First-principles data

[PET-MAD-S 1.6 (machine-learned potential)] BeCd3Zn2Te6 (P1), neutral Zn vacancy (site 2 of 2), 24-atom cell, from the pure elements: energy of formation = 2.46 eV
[DFT (PBEsol)] ErMn2Ge2 (erbium manganese germanide) (I4/mmm), (100) slab, thickness t = 7.8 Å: work function Φ = 4.05 eV
[DFT-LDA] La3Bi2Te (lanthanum bismuth telluride) (P-3m1), (11-20) slab, thickness t = 9.2 Å (remark: doubtful: it includes the strain energy of another functional's geometry): γ_surf = 0.97 J/m2
[HSE06+D3] CaI2 (R-3m), sheet, 1 layer: cleavage energy Ecl = 0.11 J/m2
[rSCAN] Al4Ga3P2As5 (R3m), Se-for-As substitution (site 1 of 5), sublattice concentration 1/15 (remark: doubtful: it includes the strain energy of another functional's geometry): substitution energy = 0.77 eV
[DFT (PBEsol)] Ba5Au2O8 (barium gold oxide) (I4/mmm), Zn-for-Au substitution, sublattice concentration 1/4: net magnetic moment of the simulation cell (spin only) = 0.959 Bohr magnetons, largest atomic spin magnetic moment = 0.162 Bohr magnetons
[r2SCAN meta-GGA] CaZnGa3, (100) film, about 8 Å thick (remark: doubtful): near-Fermi-level density of states (DOS, window half-width ≈ 0.2 eV) = 0.409 states/eV per atom
[PET-OMAD-S (machine-learned potential)] B2NP (Pmc21): minimum optical phonon frequency ω_min at the Γ point (imaginary modes negative) = 250.3 1/cm
[DFT (PBEsol)] Y8Ag2Ga, (100) film, about 8 Å thick (on the ordered crystal's own axes), with Cu for the outermost Ag: average nearest-neighbor distance = 2.818 angstrom, distance between the outermost atomic planes = 6.182 angstrom, nearest-neighbour separation between a substitutional atom and the host film = 2.600 angstrom
[HSE06 hybrid DFT] Ca2Ag5Zn2 (P4/mmm), neutral Ag vacancy (next to 2 Zn), 36-atom cell: near-Fermi-level density of states (DOS, window half-width ≈ 0.4 eV) = 0.336 states/eV per atom
[r2SCAN meta-GGA] K2PbZrSe4 (P2/m), P substituting for Se (6-fold site), 1 in 16: lattice constant a = 7.377 angstrom, cell length b = 4.131 angstrom, lattice constant c = 7.899 angstrom, average distance from the dopant site to its 6 nearest neighbors = 3.012 angstrom, ΔV_atom/V_atom = -0.977 %
[DFT (PBEsol)] Mg2Pd2In3 intermetallic (C2/m), (100) slab, thickness t = 9.1 Å: near-Fermi-level density of states (DOS, window half-width ≈ 0.2 eV) = 0.410 states/eV per atom
[HSE06 hybrid DFT] stannite-type SnHgCu2Se4, Mg-for-Cu substitution, sublattice concentration 1/8 (remark: doubtful: it includes the strain energy of another functional's geometry): substitution energy = -1.16 eV
[rev-vdW-DF2] MgLaIrGe2 (magnesium lanthanum iridium germanide) (I-4m2), (100) slab, thickness t = 8.3 Å (remark: doubtful: it includes the strain energy of another functional's geometry): γ_surf = 1.35 J/m2
[r2SCAN meta-GGA] Ni2In3 intermetallic (P-3m1), Ir-for-In substitution (6-fold site), sublattice concentration 1/18: lattice constant a = 4.370 angstrom, lattice constant c = 5.260 angstrom, average distance from the dopant site to its 6 nearest neighbors = 2.654 angstrom, ΔV_atom/V_atom = -1.131 %
[PBE0] Ba2LaRuO6 (barium lanthanum ruthenium oxide) (R-3) (remark: not the ground state): calculated widest band gap in the vicinity of the Fermi level = 2.998 eV, calculated E_gap (HOMO-LUMO) = 2.998 eV, largest atomic spin magnetic moment = 2.206 Bohr magnetons; vs observed: Ba2LaRuO6 (P-1): ordered moment = 1.96 μB (powder, for Ru, neutron diffraction)
[HSE06 hybrid DFT] La5NS4 (R-3m), (11-20) slab, thickness t = 4.0 Å (remark: doubtful: it includes the strain energy of another functional's geometry): γ_surf = 0.95 J/m2
[DFT (PBEsol)] Sc2Co2GeSi (P4mm): near-Fermi-level density of states (DOS, window half-width ≈ 0.4 eV) = 0.740 states/eV per atom, GH = 70.33 GPa, Hill-averaged Young's modulus = 178.0 GPa, c11 = 215.1 GPa, c12 = 89.14 GPa, c13 = 85.99 GPa
[r2SCAN meta-GGA] YbCdSn intermetallic (P-62m), (10-10) slab, thickness t = 12.9 Å: average nearest-neighbor distance = 3.018 angstrom, height difference between the highest and lowest nuclei in the film = 11.88 angstrom, min. internuclear distance = 2.897 angstrom
[HSE06 hybrid DFT] NbMnAs (niobium manganese arsenide) (P-62m), (10-10) slab, thickness t = 16.7 Å (remark: not the ground state): calculated E_gap = 0.00 eV
[HSE06 hybrid DFT] Ti2VO6 (P42/mnm), neutral O vacancy (site 2 of 2), 36-atom cell, from the pure elements (remark: doubtful: it includes the strain energy of another functional's geometry): energy of formation = 3.34 eV
[HISS] CoCu3 intermetallic (C2/m), (010) slab, thickness t = 7.4 Å: calculated E_gap = 0.00 eV
[HSE06 hybrid DFT] Nb4W3 intermetallic, (0001)-oriented slab, parent-cubic {111} orientation, thickness of about 13 Å, with replacement of the outermost tungsten by vanadium: calculated E_gap = 0.00 eV
[DFT (PBEsol)] TaRuRhGa intermetallic (I-4m2), (100) slab, thickness t = 6.2 Å: γ_surf = 2.65 J/m2
[DFT (PBEsol)] Pt8Ag intermetallic (I4/mmm), (100) slab, thickness t = 15.1 Å: work function Φ = 5.64 eV
[r2SCAN meta-GGA] SnZrS2Se2 (Cm), neutral antisite Sn on the Zr sublattice (site 2 of 2), 24 atoms per supercell: mean outward relaxation of the nearest neighbours around the defect = 0.010 angstrom, largest host-atom relaxation distance = 0.165 angstrom
[DFT-LDA] TiMoZrSe3Te3 (Cm) (remark: doubtful: it includes the strain energy of another functional's geometry): enthalpy of mixing ΔH_mix from the Cm end members Mo2TiSe3Te3 and Zr2TiSe3Te3 = 74.29 meV per atom
[HSE06 hybrid DFT] ordered Ga0.25Al0.75Sb (Cc), Cd-for-Al substitution (site 1 of 3), sublattice concentration 1/12: substitution energy = 1.06 eV
[PET-OMat-S (machine-learned potential)] NiPd2Fe intermetallic (P4/mmm): cell volume per atom = 13.5 Å^3/atom
[DFT (PBEsol)] B5P3AsSb (R3m), Ge-for-P substitution (site 3 of 3), sublattice concentration 1/12: substitution energy = 1.42 eV
[HISS] Mg3Ir2PtIn3 (P-62m), neutral Pt-on-Ir antisite, 27-atom cell: near-Fermi-level density of states (DOS, window half-width ≈ 0.4 eV) = 0.316 states/eV per atom
[PET-OMat-S (machine-learned potential)] La2YLuO6 (lanthanum yttrium lutetium oxide) (R3), neutral antisite Y on the La sublattice (site 1 of 2), 30-atom supercell, elemental reference states: energy of formation = -0.27 eV